First-principles data

compound  symmetry  case  functional  remark  result  measured
Pb2SSe  P4/nmm  -  HSE06@PBE  -  calculated smallest direct gap 0.668 eV  PbS0.5Se0.5 (alloy, Fm-3m): band gap 0.33 eV (300 K)
CGe$_{3}$Ti$_{4}$  P$\bar{4}$3m  -  PET-MAD-S 1.6 (machine-learned potential)  -  elastic constant C11 75.21 GPa; elastic constant C12 81.37 GPa; elastic constant C44 -97.52 GPa  -
ordered InSb$_{0.8}$As$_{0.2}$  R3m  -3% uniaxial strain along [0001]  DFT (PBEsol)  -  lattice constant a 4.588 Å; lattice constant c 54.06 Å; density 5.741 g/cm³; mean distance to the nearest neighbour 2.747 Å; shortest distance from As to its first shell of neighbours 2.617 Å; longest distance from As to its first shell of neighbours 2.730 Å  -
CuF$_{4}$Na$_{2}$  P2$_{1}$/c  -  DFT (PBE)  doubtful  mean electron effective mass 4.89 m_e  -
Cd2Si2P3I3  Cm  at 4 GPa  rev-vdW-DF2  -  longest distance from Si to its first shell of neighbours 2.525 Å; change in volume -10.90 %  -
ordered SrHf$_{0.5}$Zr$_{0.5}$O$_{3}$  P4/mmm  -  MACE-MPA-0+D3(BJ) (machine-learned potential)  -  volume 14 Å³/atom  -
Co$_{3}$Cu$_{3}$FeNb  P$\bar{4}$m2  -  BLYP  -  density of states within about 0.2 eV of the Fermi level 0.593 states/eV per atom; spin polarisation near the Fermi level -63.41 %; largest spin moment on one atom 2.885 μB  -
S$_{2}$Zr  P$\bar{3}$m1  -1% biaxial strain in the (0001) plane  PBE+D3(BJ)  -  lowest optical phonon at the zone centre (negative if imaginary) 158.0 cm⁻¹; mean electronic relative permittivity 10.54  unstrained S2Zr (P-3m1): electronic permittivity 9.23 (in the basal plane, infrared reflectivity)
Sr2ZnN2  I4/mmm  -  GLLB-SC  -  mean electron effective mass 0.43 m_e  -
L10 CuNi  -  -0.5% uniaxial strain along [110]  DFT-LDA  -  volume 10 Å³/atom  -
ordered W$_{0.75}$Mo$_{0.25}$S$_{2}$  P$\bar{6}$m2  -2.25% biaxial strain in the (0001) plane  PBE+D3(BJ)  without LO-TO splitting  highest zone-center phonon frequency 476 cm-1  -
ordered SnS$_{0.5}$Se$_{0.25}$Te$_{0.25}$  Pmmm  -  r2SCAN meta-GGA  -  density 5.670 g/cm³; mean distance to the nearest neighbour 2.978 Å; lattice constant a 4.253 Å; lattice constant b 6.036 Å; lattice constant c 8.505 Å; mean distance from the Sn site to its 6 nearest neighbours 3.011 Å  -